Simulation summary

* Y2ScInAlN5 in Imm2: DFT (LDA) directionally averaged hole effective mass (harmonic mean) 0.422 m_e
* (11-20) Ag1 Ga1 Se1 Te1 surface in P3m1, slab thickness = 3.8 Å: DFT (PBEsol) (remark: doubtful: the cells may differ in a second way, such as a distortion that only some of them made, so their differences needn't come from the stated change) mean NN distance 2.500 Å, extent of the slab's atomic coordinates along the surface normal 3.089 Å, separation of the closest pair of atoms 2.462 Å
* titanium niobium silicide (TiNbSi₂) in Immm, (100) slab, slab thickness = 7.1 Å: DFT (PBEsol) (remark: doubtful: it includes the strain energy of another functional's geometry) γ_surf 2.25 J/m2
* ordered Hf₀.₇₅Ti₀.₂₅O₂ in I-42m: SCAN calculated band gap 3.83 eV
* barium hafnium zirconium oxide (Ba₂HfZrO₆) in P4/mmm, N_O defect (next to 2 Hf), 1-in-18 replacement: DFT (PBEsol) largest single-site spin moment (m_max) 0.466 μB
* ordered W₀.₂₅Mo₀.₇₅S₂ in P-6m2, neutral V_Mo defect (site 1 of 2), relative to the pure elements, supercell of 48 atoms: PET-OMat-S (machine-learned potential) (remark: doubtful: it includes the strain energy of another functional's geometry) E_f 6.31 eV
* (110) monoclinic Nb₆C₅ surface, slab thickness = 13.5 Å: DFT (PBE) workfunction 3.20 eV
* zirconium tantalum silicide (ZrTaSi₂) in R-3m, neutral V_Zr defect, relative to the pure elements, supercell of 28 atoms: DFT (r2SCAN) E_f 3.65 eV
* ZrTiSe3Te in Pm: PBE+D3(BJ) average volume per atom 23.5 Å^3/atom
* magnesium cadmium tin phosphide (MgCdSn₂P₄) in I-4: DFT (PBEsol) a-axis length 5.895 Å, c 11.48 Å
* Ti2VC2N in I4mm, (110) surface, 4.2 Å film: DFT (PBEsol) workfunction 3.53 eV
* La2WO6 in I-42m: optB88-vdW calculated band gap 4.06 eV
* Ge1 Sb2 Te4 in R3m, nanosheet, thickness of 2 layers: LAK (remark: doubtful: the gap is so narrow that the bands may be crossed or inverted) calculated minimum direct band gap 0.032 eV
* rock salt ZrP, neutral V_P defect, 32-atom simulation cell: BLYP average DOS within approximately ±0.4 eV of the Fermi level 0.505 states/eV per atom
* (11-20) Al1 Ga1 P1 Sb1 surface in P3m1, slab thickness = 8.2 Å: DFT (r2SCAN) calculated minimum direct band gap 1.562 eV
* intermetallic Al₂Pd₃ in I4/mmm: DFT (r2SCAN) a-axis length 3.050 Å, c 15.40 Å
* Al2 Cl4 Cr1 Mn1 O4 in Fmm2: rVV10 E_form -2.09 eV per atom
* Co in Fm-3m: DFT (PBE) average DOS within approximately ±0.4 eV of the Fermi level 1.115 states/eV per atom, spin polarization near the Fermi level -64.16 %, largest single-site spin moment (m_max) 1.701 μB; vs experiment: Co (cubic close-packed (fcc), nanocrystalline, Fm-3m): ordered moment = 1.8 μB (film, 21.6 nm, for Co, 300 K, SQUID magnetometry)
* Hf3 O4 S2 Te2 Zr1 in P1: DFT (PBE) electron band mass 0.73 m_e
* (11-20) Bi1 Na6 Sb1 surface in P-6m2, slab thickness = 8.0 Å: DFT (PBEsol) γ_surf 0.41 J/m2
* Bi2 Ge1 Te4, nanosheet, biaxial strain ε_∥ = +1%: RPBE ionization potential 5.09 eV
* strontium cobalt arsenide (SrCo₂As₂) in I4/mmm, (101) slab, slab thickness = 7.4 Å: DFT (PBE) workfunction 3.96 eV
* β-SbO2 in C2/c: PBE+rVV10L (remark: doubtful: it includes the strain energy of another functional's geometry) E_form -1.45 eV per atom; vs experiment: SbO2 (Pna21): formation enthalpy = -453.6 kJ/mol (298 K, Kubaschewski thermochemical tables)
* intermetallic PdIn in Pm-3m, Fe_In defect, 1-in-16 replacement: DFT (r2SCAN) average DOS within approximately ±0.4 eV of the Fermi level 0.373 states/eV per atom, spin polarization near the Fermi level -15.86 %, total spin magnetic moment of the cell 3.403 μB, largest single-site spin moment (m_max) 3.372 μB